DFT results

SnO (Pmn2_1), (010) plane strained biaxially by +0.5%
functional: LAK
calculated band gap: 1.7 eV
expt.: unstrained SnO (P4/nmm): band gap 0.7 eV

CaHfNi4Si4 (C2/m)
functional: DFT-PBE
remark: doubtful: it includes the strain energy of another functional's geometry
formation energy: -0.7 eV per atom

GeSiS2Se2 (C2), +0.5% uniaxial deformation along [001]
functional: DFT (LDA)
volume: 23 Å³ per atom

InGaAl2P4 (R3m)
functional: DFT-PBEsol
calculated smallest direct gap: 1.276 eV

Cu2ZnSnSe4 (I-42m), (100) plane strained biaxially by -0.75%
functional: DFT-PBEsol
volume: 23 Å³ per atom
expt.: unstrained Cu2ZnSnSe4 (I-42m): volume 22.93 Å³/atom (diffraction)

CoPtSn4 (P4/mmm)
functional: DFT-PBEsol
volume: 21 Å³ per atom

LiAuTe (Fddd), -3% uniaxial deformation along [010]
functional: DFT-PBE
energy relative to the unstrained cell: 1.129 meV/atom
uniaxial stress, positive in tension: -0.430 GPa

LaYO3 (P3m1)
functional: DFT-HSE06
calculated band gap: 5.4 eV

Au3Pd2Cu2Al2 (P3m1)
functional: DFT-PBE
calculated band gap: 0.0 eV

Na5NiSO2 (P4/mmm), (100) plane strained biaxially by +1%
functional: DFT-PBEsol
lattice constant c: 8.073 Å
density: 2.343 g/cm³
mean distance to the nearest neighbour: 2.197 Å
shortest distance from S to its first shell of neighbours: 3.022 Å
longest distance from S to its first shell of neighbours: 3.230 Å
strain normal to the (100) plane: -0.424 %
expt.: unstrained Na5NiSO2 (P4/mmm): a = 4.582, c = 8.141 Å (diffraction)

RuFeBr6, nanosheet
functional: DFT-HSE06
remark: doubtful
largest spin moment on one atom: 3.993 μB

Cu3Zn2Al (P4/mmm)
functional: PW91
density of states within about 0.2 eV of the Fermi level: 0.234 states/eV per atom

α-quartz SiO2 (P3_221), (0001) plane strained biaxially by -1.2%
functional: DFT-PBEsol
lowest optical phonon at the zone centre (negative if imaginary): 124.9 cm⁻¹
mean electronic relative permittivity: 2.513
long-wavelength refractive index (mean over directions): 1.585
birefringence (extraordinary less ordinary index): 0.015
expt.: unstrained SiO2 (quartz, P3121): refractive index 1.544 (optical frequencies), size of the birefringence 0.009 (amethyst quartz); unstrained SiO2 (α-quartz, P3121): electronic permittivity 2.4

Ba2RuTaO6 (Fm-3m)
functional: DFT-PBE
density of states within about 0.2 eV of the Fermi level: 0.359 states/eV per atom
spin polarisation near the Fermi level: -87.69 %
largest spin moment on one atom: 0.747 μB

La2Ni2In (P4/mbm), [110], [001] shear strain component = +4.5%
functional: DFT-PBEsol
density of states within about 0.2 eV of the Fermi level: 0.664 states/eV per atom
energy relative to the unstrained cell: 5.642 meV/atom
shear stress: 1.851 GPa

GeSSe, nanosheet
functional: HSE06@PBE
calculated band gap: 0.7 eV